r²SCAN gives Be2SeTe in P-4m2, no. 115 a static dielectric constant κ of 8.0.
r2SCAN+D3(BJ) predicts that 4H-ZnS in P63mc has a static dielectric constant κ of 8.3. In the lab, ZnS (F-43m) shows a static permittivity of 8.9 (300 K, oscillator fit to infrared reflectivity).
PBEsol gives CsKRb2Mg4P4 in I4mm (+2% biaxial strain in the (100) plane, other dimensions held) a static dielectric constant κ of 12.0.
PBEsol+D4 gives aluminum indium nitride (AlInN2) in P-4m2, no. 115 (+3% uniaxial strain parallel to [100]) (remark: doubtful) a static dielectric constant κ of 10.9.
r²SCAN gives K4H2O2BrCl in Pm, no. 6 a static dielectric constant κ of 5.9.
PBEsol predicts that BaBO3 in P1, no. 1 (under 4.5 GPa pressure) has a static dielectric constant κ of 8.7.
PBEsol gives CsK2Br3 in I4/mmm a static dielectric constant κ of 6.7.
PBEsol predicts that zinc scandium oxide (ZnSc2O4) in Fd-3m, no. 227 has a static dielectric constant κ of 16.9.
PBEsol gives InLi2RbBr4Cl2 in P-1, no. 2 a static dielectric constant κ of 7.2.
r²SCAN predicts that CdZn3O2S2 in C2, no. 5 (+2% biaxial strain parallel to (001)) has a static dielectric constant κ of 10.4.
PBEsol gives barium hafnium oxide (Ba4Hf3O10) in I4/mmm, no. 139 (under 4 GPa pressure) a static dielectric constant κ of 34.3.
r²SCAN gives beryllium zinc selenide (BeZnSe2) in P-4m2, no. 115 a static dielectric constant κ of 8.6.